DFT results

DFT-r2SCAN predicts that ZrMoTe4 [Pmmn] (remark: doubtful: it includes the strain energy of another functional's geometry) has a formation energy of -0.54 eV/atom.
DFT-PBEsol predicts that ordered Cd0.75Hg0.25Te [R3m] (at a pressure of 0.5 GPa) (remark: without LO-TO splitting) has a highest zone-center phonon of 157 cm-1.
rev-vdW-DF2 predicts that intermetallic Hf2CrIn [P4/mmm] has a lowest optical phonon at the zone centre (negative if imaginary) of 80.73 cm⁻¹.
vdW-DF-cx gives intermetallic LiYPtPb [F-43m] a lowest optical phonon at the zone centre (negative if imaginary) of 108.7 cm⁻¹.
DFT-HSE06 gives intermetallic Zr2VAl3 [R-3m] (-2.4% strain applied along the [0001] axis) a magnetic moment of 0.31 μB/atom.
DFT-PBEsol predicts that PbCd2ZnSe4 (lead cadmium zinc selenide) [Pm] has a lowest optical phonon at the zone centre (negative if imaginary) of 18.53 cm⁻¹.
rVV10 gives PoSe2 [C2/m] a volume of 29.8 Å³/atom.
DFT-r2SCAN predicts that ordered In0.2Al0.8N [R-3m] (+1.6% equibiaxial strain in (0001)) has a volume of 9.4 Å³/atom.
PET-MAD-S 1.6+D3(BJ) (machine-learned potential) gives ZnAsS3 [C2/m] ((001) plane strained biaxially by +1.5%, remaining dimensions unchanged) a lowest optical phonon at the zone centre (negative if imaginary) of 47.98 cm⁻¹.
LDA+U predicts that MgHgZn2S4 (magnesium mercury zinc sulfide) [R3m] (+2.4% equibiaxial strain in (0001)) has a volume of 21.2 Å³/atom.
DFT-PBEsol predicts that Sr2Au2HfSe5 (strontium gold hafnium selenide) [C2/m] has a volume of 24.7 Å³/atom.
DFT-r2SCAN predicts that MgGa2Se2Te2 [P1] has a lowest optical phonon at the zone centre (negative if imaginary) of 66.92 cm⁻¹, a mean electronic relative permittivity of 6.768 and a long-wavelength refractive index (mean over directions) of 2.602.
r2SCAN+D3(BJ)-ATM predicts that Cd5In2S8 (cadmium indium sulfide) [I-4m2] has a mean electronic relative permittivity of 5.425 and a long-wavelength refractive index (mean over directions) of 2.329.
DFT-r2SCAN gives NbSiP [P4/nmm] (remark: without LO-TO splitting) a highest zone-center phonon of 458 cm-1.
SCAN predicts that TiCo2Si [Fm-3m] has a magnetic moment of 0.50 μB/atom. Measurements on TiCo2Si (Fm-3m) find a saturation moment per atom of 0.49 μB (L2_1).
HSEsol gives SrMgCu2Si2 (strontium magnesium copper silicide) [P-3m1] a volume of 18.0 Å³/atom.
DFT-PBEsol predicts that CaLa2Zn [P4/mmm] (-1.6% biaxial strain in the (100) plane) has a density of states within about 0.2 eV of the Fermi level of 1.087 states/eV per atom, an energy relative to the unstrained cell of 1.656 meV/atom and a mean in-plane stress, positive in tension of -0.595 GPa.
DFT-r2SCAN gives Mg2Cd2ZnS5 (magnesium cadmium zinc sulfide) [Imm2] a hole mass (harmonic mean over directions) of 0.598 m_e.
DFT-HSE06 gives SrYAuSeTe2 [Cmcm] a volume of 28.5 Å³/atom.
rigid-ion Morse (force field) gives Sr2ZnO3 (strontium zinc oxide) [Pnma] (-1% equibiaxial strain in (100)) a volume of 14.6 Å³/atom.
DFT-r2SCAN gives Cu2CdGeSe3Te [Cm] (+1% strain applied along the [010] axis) a lowest optical phonon at the zone centre (negative if imaginary) of 45.37 cm⁻¹.
DFT-r2SCAN gives tetragonal ZrO2 (+1.5% shear deformation between [100] and [001]) (remark: without LO-TO splitting) a highest zone-center phonon of 647 cm-1. Experiment gives unstrained ZrO2 (tetragonal, P42/nmc) a highest zone-centre phonon of 648 cm⁻¹ (powder, Raman spectroscopy).
PET-OMat-S (machine-learned potential) gives Be2Mg2SeTe3 [R3m] a lowest optical phonon at the zone centre (negative if imaginary) of 30.13 cm⁻¹.
DFT-PBEsol predicts that intermetallic CaYZn [I4mm] has a resistivity at 300 K of 88.2 μΩ cm.
PET-OMat-S (machine-learned potential) predicts that intermetallic MgIrGa [I4mm] (+2% equibiaxial strain in (001)) has an energy relative to the unstrained cell of 4.771 meV/atom and a mean in-plane stress, positive in tension of 2.483 GPa.
DFT-r2SCAN gives intermetallic LiZrPdGa [F-43m] a hole mass (harmonic mean over directions) of 0.639 m_e.
DFT-r2SCAN gives Ag2B2TeS2Se [C2] (+2.4% equibiaxial strain in (001)) a volume of 19.0 Å³/atom.
r2SCAN+D3(BJ)-ATM gives TiMoAl2 [Imm2] a volume of 15.3 Å³/atom.
MACE-MPA-0 (machine-learned potential) predicts that BeZnS2 (beryllium zinc sulfide) [R3m] (+0.8% equibiaxial strain in (0001)) has an energy relative to the unstrained cell of 1.123 meV/atom and a mean in-plane stress, positive in tension of 1.283 GPa.
DFT-HSE06 predicts that BeZnTe2 [I-42d] has a formation energy of -0.54 eV/atom.
DFT-r2SCAN gives Ti2N (titanium nitride) [Cmcm] a density of states within about 0.2 eV of the Fermi level of 0.448 states/eV per atom, a Drude plasma energy (mean over directions) of 3.841 eV and a resistivity times mean free path, ρλ (mean over directions) of 13.96 10⁻¹⁶ Ω m².
DFT-HSE06 gives CrB-type YGe [Cmcm] (-1.6% equibiaxial strain in (001)) a density of states within about 0.2 eV of the Fermi level of 0.411 states/eV per atom, a mean Fermi velocity of 5.579 10⁵ m/s, an energy relative to the unstrained cell of 7.245 meV/atom and a mean in-plane stress, positive in tension of -3.321 GPa.